Simulation summary

Cu2Sb-type manganese aluminum germanide(100), 9.6 Å thick
functional: DFT-PBEsol
density of states within about 0.2 eV of the Fermi energy: 0.563 states/eV per atom
spin polarization near the Fermi level: -14.81 %
largest local magnetic moment (spin contribution): 2.521 μB

wurtzite gallium phosphide(10$\bar{1}$0) (P6$_3$mc), 6.6 Å thick
functional: DFT-PBE
remark: doubtful: it includes the strain energy of another functional's geometry
surface energy: 0.63 J/m²
observed: GaP (zinc-blende, F-43m): surface energy 1.9 J/m² ((110) face)

magnesium oxide
functional: r2SCAN+rVV10
lattice constant a: 4.185 Å
observed: a = 4.203 Å (77 K, diffraction)

cubic ordered AlAs$_{0.25}$P$_{0.75}$ (P$\bar{4}$3m)
functional: DFT-PBEsol
harmonic average of the effective mass of holes over crystal directions: 0.324 m_e
Hill shear modulus: 44.17 GPa
VRH Young's modulus: 112.6 GPa
highest phonon frequency at q = 0 for the cell used in the calculation: 423.1 cm-1
energy of mixing ΔE$_{mix}$ (reference states: AlAs and AlP, both in space group F$\bar{4}$3m): 5.261 meV/atom
VRH Poisson's ratio: 0.274